| Formula | Symmetry | Case | Theory | Remark | Result | observed |
|---|---|---|---|---|---|---|
| CaF2-type CoSi2 | - | biaxial ε∥ = -1.5%, (001) plane | PET-OMAD-S (machine-learned potential) | without LO-TO splitting | top zone-centre optical mode 349 cm^-1 | - |
| GeSi5C6 | P3m1 | on the lattice of PbSi5C6 | GFN1-xTB (tight binding) | - | hole eff. mass (directional harmonic avg.) 0.871 m_e | - |
| stishovite (SiO2) | P42/mnm | +4.5% uniaxial strain along [110] | DFT (PBEsol) | - | V/N 8 A^3/atom | unstrained SiO2 (P42/mnm): volume = 7.77 Å³/atom (diffraction) |
| HfV2C2Si | P3m1, No. 156 | - | LAK | - | calculated band-gap energy 0.0 eV | - |
| ordered Hf0.5Ti0.5O2 | P-4m2, No. 115 | - | TPSS | doubtful | hole eff. mass (directional harmonic avg.) 1.212 m_e | - |
| K3BiO3 | P213, No. 198 | - | PET-OMAD-S+D3(BJ) (machine-learned potential) | - | V/N 19 A^3/atom | - |
| CoNi2B3 | Amm2, No. 38 | biaxial ε∥ = +3%, (001) plane | DFT (PBEsol) | - | electronic DOS in a window of about ±0.4 eV centered on the Fermi energy 0.425 states/eV per atom | - |
| Cs3BiSbBr9 | P3m1 | +2.4% uniaxial strain along [1-100], other dimensions held | DFT (PBE) | - | calculated band-gap energy 2.4 eV | - |
| La2O3 | P-3m1 | - | DFT-LDA | - | V/N 16 A^3/atom | La2O3 (Ia-3): volume = 18.62 Å³/atom (diffraction) |
| GeSi5 | Cm | -1.2% biaxial strain in the (001) plane | Tersoff (force field) | - | V/N 22 A^3/atom | - |
| Sr3ZrTi2O9 | P4/mmm, No. 123 | biaxial ε∥ = +0.8%, (001) plane | rigid-ion Morse (force field) | - | elastic strain energy 1.699 meV/atom; average in-plane stress (σxx + σyy)/2 (tensile > 0) 2.586 GPa | - |
| CuCdGaO3 | P3m1, No. 156 | - | WC | doubtful: the average over energy may be far from the value at the Fermi level itself, and can even change the other way | electronic DOS in a window of about ±0.2 eV centered on the Fermi energy 0.590 states/eV per atom | - |
| TbCdAs | P-6m2, No. 187 | - | DFT (PBEsol) | - | density ρ 8.500 g/cm3; mean nearest-neighbour distance 2.814 Å; a-axis lattice constant 4.510 Å; lattice constant c 3.841 Å; ⟨dNN⟩ (Cd site, 3-fold coordination) 2.604 Å | - |
| GeAsSe | - | two-dimensional crystal, uniaxial strain of -1% in the sheet plane, transverse to the shortest primitive vector | GLLB-SC | - | calculated band-gap energy 3.1 eV | - |
| Cu2ScGaO4 | P-3m1, No. 164 | - | SevenNet-l3i5 (machine-learned potential) | - | formation enthalpy -1.8 eV per atom | - |
| Co3Ag | Imm2 | +3% shear strain between [001] and [010] | DFT (PBEsol) | - | electronic DOS in a window of about ±0.2 eV centered on the Fermi energy 0.892 states/eV per atom; spin polarisation of the electronic states near the Fermi level -63.22 %; largest atomic spin magnetic moment 1.694 Bohr magnetons; elastic strain energy 1.154 meV/atom; shear component of the stress tensor 1.023 GPa | - |
| berthierite (FeSb2S4) | - | uniaxial strain ∥ [100]: -2.4% | DFT (r2SCAN) | doubtful | V/N 20 A^3/atom | unstrained FeSb2S4 (Pnma): volume = 21.65 Å³/atom (diffraction) |
| Hg4SeTe3 | R3m | - | Stillinger-Weber (force field) | without LO-TO splitting | top zone-centre optical mode 202 cm^-1 | - |
| cubic BaZrO3 | - | biaxial ε∥ = +0.8%, (110) plane | HSE06@PBE | - | calculated band-gap energy 4.9 eV | unstrained BaZrO3 (cubic perovskite, Pm-3m): band gap = 5.3 eV |
| BSb | - | sheet | PET-MAD-S 1.6 (machine-learned potential) | without LO-TO splitting | top zone-centre optical mode 637 cm^-1 | - |
| Cs3ZnCl5 | I4/mcm, No. 140 | uniaxial strain ∥ [100]: +1% | SevenNet-l3i5 (machine-learned potential) | - | elastic strain energy 0.122 meV/atom; uniaxial normal stress (compression negative) 0.103 GPa | - |
| CuIn2GeO6 | P-6m2 | +1.2% biaxial strain in the (0001) plane | DFT (PBEsol) | - | net magnetization 0.1 μB/atom | - |
| Cr2OSCl2 | Pmm2 | - | rev-vdW-DF2 | - | largest atomic spin magnetic moment 2.959 Bohr magnetons | - |
| BaPb2As2O8 | P1, No. 1 | biaxial ε∥ = +2%, (010) plane | SevenNet-l3i5 (machine-learned potential) | - | V/N 17 A^3/atom | - |
| CoNiCu2 | R-3m | - | LAK | - | calculated band-gap energy 0.0 eV | - |
| Zn2CrP2O9 | C2 | - | DFT (r2SCAN) | - | net magnetization 0.1 μB/atom | - |
| β-Li3Sb | - | - | DFT (PBE) | - | density ρ 3.369 g/cm3; mean nearest-neighbour distance 2.837 Å; a-axis lattice constant 6.551 Å; ⟨dNN⟩ (Sb site, 8-fold coordination) 2.837 Å | density = 3.34 g/cm³ (β, BiF3 type, X-ray density), a = 6.559 Å (β, cubic, high-temperature phase) |
| MnTiO3 | R3c, No. 161 | biaxial ε∥ = +3%, (0001) plane | DFT-LDA | - | net magnetization 0.0 μB/atom | - |
| Sr2ZrSnO6 | I4/m | -0.75% biaxial strain in the (001) plane | DFT (r2SCAN) | - | V/N 14 A^3/atom | - |
| ordered AuBr0.5I0.5 | Amm2, No. 38 | under biaxial strain of +2% in the (010) plane, other dimensions fixed | PBE+D3(BJ) | doubtful | elastic strain energy 7.094 meV/atom | - |
| Zr4CAs4 | I4/mmm, No. 139 | under biaxial strain of -3.6% in the (001) plane, other dimensions fixed | DFT (PBEsol) | - | mean nearest-neighbour distance 2.438 Å; shortest center-to-vertex distance in the As coordination polyhedron 2.529 Å; d_max from As to its first coordination shell 2.761 Å | - |
| Mo4SSe7 | Pm | -2.4% uniaxial strain along [100] | PBE+D3(BJ) | - | calculated Eg (direct) 0.991 eV | - |